{"formula": "rhombohedral Cs3Rb2CuSb2", "sg": "R-3m", "case": "+4.5% [0001]/[11-20] shear strain", "xc": "r²SCAN", "ΔE vs. the undeformed cell [meV/atom]": 1.185, "shear component of the stress tensor [GPa]": 0.196}
{"formula": "ZnCrF6", "sg": "R-3", "case": "-1.2% uniaxial strain along [0001]", "xc": "HSE06", "volume [Å³/atom]": 12.9}
{"formula": "tetragonal KLi2SbS4", "sg": "I-42m", "xc": "r²SCAN", "hole effective mass mh* harmonically averaged over directions [mₑ]": 5.056}
{"formula": "GaAlN2", "sg": "Cm", "case": "+1.5% uniaxial strain along [100]", "xc": "SevenNet-l3i5 (machine-learned potential)", "volume [Å³/atom]": 11.2}
{"formula": "trigonal Sr2CoZnO2Se2", "sg": "P3m1", "xc": "GGA-PBEsol", "remark": "not the ground state; without LO-TO splitting", "maximum zone-center phonon frequency (no LO-TO splitting) [1/cm]": 621}
{"formula": "TaZrMo2P4", "sg": "Amm2", "xc": "HSE06", "calculated electronic band gap [eV]": 0.00}
{"formula": "1T-palladium ditelluride", "xc": "GGA-PBEsol", "volume [Å³/atom]": 23.9, "experiment": "volume 23.90 Å³/atom (113 K, diffraction)"}
{"formula": "tetragonal Sc2HfGa5", "sg": "I4mm", "xc": "r²SCAN", "D(E) averaged from about 0.2 eV below to about 0.2 eV above EF [states/eV per atom]": 0.425}
{"formula": "monoclinic Co2NiAl3", "sg": "C2/m", "case": "-4.5% equibiaxial strain in (001)", "xc": "GGA-PBEsol", "remark": "without LO-TO splitting", "maximum zone-center phonon frequency (no LO-TO splitting) [1/cm]": 457}
{"formula": "hexagonal Hf4InPC2", "sg": "P-6m2", "xc": "AM05", "volume [Å³/atom]": 16.0}
{"formula": "tetragonal TlGa2AlAs4", "sg": "I-42m", "xc": "revM06", "calculated electronic band gap [eV]": 2.40}
{"formula": "tetragonal Y2SiMoO8", "sg": "I-4", "case": "-1.2% equibiaxial strain in (001)", "xc": "HISS+SOC", "calculated electronic band gap [eV]": 4.43}
{"formula": "monoclinic zirconium molybdate (ZrMo2O8)", "sg": "C2/c", "case": "-2% strain applied along the [100] axis", "xc": "GGA-PBEsol", "volume [Å³/atom]": 13.0, "experiment": "unstrained ZrMo2O8 (C2/c): volume 13.00 Å³/atom (diffraction)"}
{"formula": "monoclinic Al2Se2ClBr", "sg": "Cm", "case": "at the lattice parameters of Al2Te2ClBr", "xc": "HSE06+D3", "calculated min. direct gap [eV]": 3.938}
{"formula": "Ti3ReNi2", "sg": "P4/mmm", "case": "-3% uniaxial strain along [100]", "xc": "HSE06", "lowest zone-center optical phonon frequency (negative if imaginary) [1/cm]": 98.27}
{"formula": "orthorhombic Pb3Ge2Se2Te3", "sg": "Imm2", "case": "at the lattice parameters of Pb3Sn2Se2Te3", "xc": "HSE06", "calculated electronic band gap [eV]": 0.96}
{"formula": "cubic CaHfIrAl", "sg": "F-43m", "xc": "GGA-PBEsol", "remark": "doubtful", "hole effective mass mh* harmonically averaged over directions [mₑ]": 0.700}
{"formula": "CdB2", "sg": "P6/mmm", "xc": "GGA-PBEsol", "volume [Å³/atom]": 10.8}
{"formula": "orthorhombic V2NiSi2", "sg": "Immm", "xc": "HSE06", "lowest zone-center optical phonon frequency (negative if imaginary) [1/cm]": 15.68}
{"formula": "orthorhombic SiGe2", "sg": "Imm2", "xc": "GFN1-xTB (tight binding)", "volume [Å³/atom]": 23.5}
{"formula": "trigonal Zr3Nb2MoN6", "sg": "P3m1", "xc": "GGA-PBEsol", "bulk elastic modulus [GPa]": 299}
{"formula": "Zr2Cu3", "sg": "P4/nmm", "xc": "GGA-PBEsol", "lowest zone-center optical phonon frequency (negative if imaginary) [1/cm]": 59.58}
{"formula": "monoclinic Cu2HgGeS3Se", "sg": "Cm", "xc": "HSE12+SOC", "calculated electronic band gap [eV]": 1.27}
{"formula": "zincblende indium nitride", "case": "-2.4% equibiaxial strain in (001)", "xc": "r²SCAN", "ΔE vs. the undeformed cell [meV/atom]": 8.524, "mean biaxial stress (tension positive) [GPa]": -3.620}